Calculated properties

crystal; symmetry; system; observed; functional; theoretical bandgap energy [eV]
Cu2S4V; P-42m; +1.6% (001) biaxial strain; -; HSE06+D3(BJ); 0.00
palmierite-type Ba3Nb2O8; -; -0.8% (0001) biaxial strain; -; hybrid DFT (HSE06); 6.16
2H-NbS2; P63/mmc; +2.25% shear strain between [1-100] and [0001]; unstrained NbS2 (P63/mmc): band gap 0 eV (a metal, no gap); r2SCAN+D3(BJ); 0.00
As2CrHf; P-3m1; +1% (0001) biaxial strain; -; SCAN; 0.00
silver metaborate; I-42d; -; -; hybrid DFT (HSE06); 2.88
Li3Se4Ta; P-43m; with the lattice vectors of Li3TaS4; -; PBEsol+SOC; 2.50
MoNTi; P4/mmm; -; -; SCAN+rVV10; 0.00
CuPt3; Pmmm; -; -; r2SCAN-L; 0.00
ClF6Rb; R-3m; -; -; r2SCAN0; 5.39
Al4As2InP3; R3m; -; -; DFT-PBEsol; 1.17
PtSrTa; P4/nmm; -; -; WC; 0.00
MnNb2; I4/mmm; -; -; r2SCAN+rVV10; 0.00